Calculated properties

At the LDA (VWN) level, SnCdTe2 in R-3m shows a density of states within about 0.2 eV of the Fermi level of 0.281 states/eV per atom and a mean Fermi velocity of 6.388 10⁵ m/s.
At the DFT (LDA) level, CoO4SrY in I4mm shows a density of states within about 0.4 eV of the Fermi level of 0.366 states/eV per atom.
According to AM05, AuBi2CuSn6 in C2 has a density of states within about 0.2 eV of the Fermi level of 0.464 states/eV per atom.
According to PET-OMat-S (machine-learned potential), Ba2O6ScTa in P4/mmm (ε_biax = -2.4% in the (001) plane) has a volume of 14.0 Å³ per atom.
At the DFT-PBE level, Bi2BrEuO4 in P4/mmm (ε_biax = +1.2% in the (001) plane) shows a lattice constant a of 3.997 Å, a lattice constant c of 9.331 Å, a density of 7.953 g/cm³, a mean distance to the nearest neighbour of 2.456 Å, a shortest distance from Bi to its first shell of neighbours of 2.273 Å and a longest distance from Bi to its first shell of neighbours of 2.273 Å. Experiment gives unstrained Bi2BrEuO4 (P4/mmm) a = 3.901, c = 9.179 Å (diffraction).
According to DFT-PBE, GeSi3Ti2 in C2 (+2.25% shear, axes [100] and [010]) has a density of states within about 0.2 eV of the Fermi level of 0.378 states/eV per atom, an energy relative to the unstrained cell of 2.477 meV/atom and a shear stress of 2.388 GPa.
At the DFT-PBEsol level, CuIn2Pd3Sn2 in Pmm2 (lattice fixed to that of Pd3Ag2CuSn2) shows a mean distance to the nearest neighbour of 2.710 Å and a mean distance from the In site to its 12 nearest neighbours of 2.843 Å.
At the DFT-PBE level, Al2AsP in R3m (ε_biax = -1.2% in the (0001) plane) (remark: without LO-TO splitting) shows a highest zone-center phonon of 414 cm⁻¹.
At the PBE+D3(BJ) level, AlBNP in R3m shows a volume of 11.4 Å³ per atom.
At the DFT-r2SCAN level, δ′-NNb (initially NiAs-type) shows an elastic constant C13 of 160.8 GPa, an elastic constant C33 of 788.8 GPa, an elastic constant C44 of 262.4 GPa, an energy relative to the P63/mmc structure of 182.6 meV/atom, a Poisson's ratio (Hill average) of 0.269 and a longitudinal speed of sound in a polycrystal of 8.251 km/s. As measured, NNb (hexagonal epsilon-NNb, P63/mmc) has a Poisson's ratio of 0.272 (ceramic, 300 K, ultrasonic interferometry) and a longitudinal speed of sound of 8.77 km/s (ceramic, 300 K, ultrasonic interferometry).
According to DFT-PBE, O3PbTi in Amm2 (ε_biax = -3% in the (100) plane) has a calculated smallest direct gap of 2.198 eV.
According to PBE+D3(BJ), MoS3SeW in P3m1 (ε_biax = +1.5% in the (0001) plane) has a static dielectric constant of 13.0.
At the revPBE level, CuAu-type As2GaIn (ε_biax = -1.5% in the (001) plane) shows an energy relative to the unstrained cell of 3.423 meV/atom and a mean in-plane stress, positive in tension of -1.292 GPa.
According to DFT-PBEsol, HfTaC2 in P-4m2 (+1% biaxial strain in the (100) plane) has a lattice constant c of 4.964 Å, a density of 10.79 g/cm³, a mean distance to the nearest neighbour of 2.101 Å, a shortest distance from Ta to its first shell of neighbours of 2.077 Å, a longest distance from Ta to its first shell of neighbours of 2.086 Å and a strain normal to the (100) plane of -0.910 %. Experimentally, unstrained Ta0.5Hf0.5C (alloy, rock salt, Fm-3m) has a density of 13.6 g/cm³ (X-ray diffraction).
At the DFT-PBEsol level, Ge2S3Sn in Cm (remark: doubtful: it relaxed to a cell whose proportions differ from the given one's by over 8%) shows a volume of 21.6 Å³ per atom.
At the PBEsol+D3(BJ) level, CsCl-type CsI in Pm-3m shows a hole mass (harmonic mean over directions) of 0.759 m_e.
According to DFT-PBE, Br3Cs2Ge2I3 in Pmmm (lattice fixed to that of Cs2Sn2Br3I3) has a mean distance to the nearest neighbour of 3.245 Å and a mean distance from the Ge site to its 6 nearest neighbours of 3.058 Å.
At the DFT-PBEsol level, CoO6Sr2Ti in P4/mmm ([001] axis strained uniaxially by +1.5%) shows a volume of 11.2 Å³ per atom.
At the PBE+D3(BJ) level, HfS8Sn2Zr in P3m1 (ε_biax = +0.8% in the (0001) plane) shows an electron effective mass of 0.65 electron masses.
According to DFT (LDA), GePd2Pt2Si3 in Pm has a density of states within about 0.2 eV of the Fermi level of 0.274 states/eV per atom.
At the DFT-r2SCAN level, CdSnO3 in R32 shows a calculated smallest direct gap of 1.000 eV. As measured, CdSnO3 (Pnma) has a band gap of 3.0 eV (powder).
According to r2SCAN+rVV10, F12SnTiTl4 in P-3m1 has a volume of 15.9 Å³ per atom.
According to DFT-PBE, N2NbTi in P4/mmm (lattice fixed to that of HfNbN2) has a density of states within about 0.2 eV of the Fermi level of 0.553 states/eV per atom and a mean Fermi velocity of 6.784 10⁵ m/s.
According to DFT-PBEsol, C6Si5Sn in P3m1 (ε_biax = -0.8% in the (0001) plane) has a volume of 11.1 Å³ per atom.
According to SevenNet-l3i5+D3(BJ) (machine-learned potential), CsK3Cl4 in R-3m (-0.8% uniaxial strain along [11-20]) has a volume of 33.2 Å³ per atom.
According to GW (G0W0@PBEsol), MgO2Zn in Pmc21 has a calculated smallest direct gap of 3.827 eV. As measured, MgO2Zn (alloy, P63mc) has a band gap of 4.5 eV (film).
According to DFT-PBE, HfV3O8 in C2/m has a density of states within about 0.4 eV of the Fermi level of 0.522 states/eV per atom, a spin polarisation near the Fermi level of 93.63 % and a largest spin moment on one atom of 1.047 μB.
At the DFT-PBEsol level, GeN2Sn in Ima2 (ε_biax = -2.25% in the (001) plane) shows a volume of 13.3 Å³ per atom.
According to PBE+D3(BJ), Ga3InS3Se in P3m1 (under uniaxial strain of -3% in the [0001] direction, other dimensions fixed) (remark: without LO-TO splitting) has a highest zone-center phonon of 338 cm⁻¹.
At the AM05 level, La4InSnGe4 in P4/m shows a calculated band gap of 0.00 eV.
According to GW (G0W0@PBE), CaO3Ti in P4mm (lattice fixed to that of PbTiO3) has a calculated smallest direct gap of 4.689 eV. Measurements on unstrained CaO3Ti (orthorhombic perovskite, Pnma) find a smallest direct gap of 3.5 eV (Gamma-Gamma, approximate).
At the DFT (LDA) level, GaInS6Sc2 in Cm shows a hole mass (harmonic mean over directions) of 0.611 m_e, a shear modulus (Hill average) of 27.17 GPa, a Young's modulus (Hill average) of 70.33 GPa, a Poisson's ratio (Hill average) of 0.294 and a longitudinal speed of sound in a polycrystal of 4.948 km/s.